DFT results

Rb3AlO3 [C2/m, #12] by G₀W₀@r²SCAN (with r²SCAN's spin-orbit coupling added) → minimum vertical band gap from one-shot GW with spin-orbit coupling 5.43 eV, lowest direct bandgap relative to the fundamental bandgap (one-shot GW with spin-orbit interaction) 0.00 eV
NaRhS2 [P-3m1], (10-13) surface by r2SCAN → specific surface energy 0.8 J/m²
Cu3ZnTi24Se48I [Pm, #6] by r²SCAN+rVV10 → layer exfoliation energy 6.4 meV Å⁻²
SbF3 [Ama2, #40] by HSE06+D3 → calculated minimum direct band gap 6.29 eV, calculated band gap including spin-orbit coupling 5.69 eV, calculated density 4.57 g/cm3, signed distance to the hull of all other phases (positive above) -82 meV/atom [experimental value: optical gap 4.3 eV (UV-vis-NIR absorption edge), density 4.379 g/cm³ (orthorhombic, 294 K)]